Computed values

LaZrCoAu [Amm2] by r2SCAN => density of states within about 0.2 eV of the Fermi energy 0.807 states/eV per atom, ⟨vF⟩ 3.587 10⁵ m/s
LiBO2 [P21/c], -2.25% uniaxial strain along [001] by CHGNet 0.3.0 (machine-learned potential) (remark: doubtful: it relaxed to a cell whose proportions differ from the given one's by over 8%) => V/N 9.8 A^3/atom; vs expt.: unstrained LiBO2 (P21/c): volume 9.26 Å³/atom (diffraction)